First-principles data

| Formula | Space group | System | Method | Remark | Result | experiment |
|---|---|---|---|---|---|---|
| BC8 Si | - | ε_[001] = +1.5%, uniaxial | TPSS | - | cell volume per atom 18.4 A^3/atom | unstrained Si (Ia-3): volume 18.26 Å³/atom (diffraction) |
| TaTiWMo | P4mm | - | DFT (PBEsol) | without LO-TO splitting | highest-frequency Γ mode without LO–TO splitting 286 cm-1 | - |
| PoTeSe₄ | P2/m | shear strain of +5.4% between the [100] and [010] directions | optB88-vdW | - | ΔE vs. the undeformed cell 6.462 meV per atom; τ 1.312 GPa | - |
| KRhSe₂ (potassium rhodium selenide) | R3m | - | hybrid DFT (HSE06) | without LO-TO splitting | highest-frequency Γ mode without LO–TO splitting 248 cm-1 | - |
| CsVTe₃ (cesium vanadium telluride) | C222₁ | - | DFT (PBEsol) | without LO-TO splitting | highest-frequency Γ mode without LO–TO splitting 311 cm-1 | - |
| Hf2PtAl3 | Cmmm | - | DFT (PBEsol) | without LO-TO splitting | highest-frequency Γ mode without LO–TO splitting 318 cm-1 | - |
| RhInO₄ (rhodium indium oxide) | P2₁/c | - | hybrid DFT (HSE06) | - | E_f -0.83 eV/atom | - |
| NiAs-type CrS | P6₃/mmc | lattice fixed to that of NbS | r2SCAN+SOC | - | mean density of states in a window of roughly ±0.2 eV centred on E_F 0.538 states/eV per atom; maximum site-projected spin moment 3.610 μ_B; maximum on-site orbital magnetic moment (absolute value) 0.014 μ_B | unstrained CrS (C2/c): ordered moment 3.4 μB (for Cr, 77 K) |